Computed values

Formula, Space group, Functional, Remark, Result, measured
Pr3UO7, Cmcm, HSE06, 4f levels left out, computed direct gap E_g^dir 3.63 eV; computed band gap with SOC 3.37 eV, -
xenotime YPO4, I4_1/amd, HSE06, -, computed direct gap E_g^dir 8.10 eV, "optical gap 8.55 eV (powder, 7 K, exciton peak in VUV luminescence excitation spectrum)"
Gd2ZrO5, Pnma, HSE06, -, computed direct gap E_g^dir 5.43 eV; computed band gap with SOC 5.37 eV, -
TmCuS2, Pnma, HSE06, 4f levels left out, computed direct gap E_g^dir 2.75 eV; computed band gap with SOC 2.64 eV, -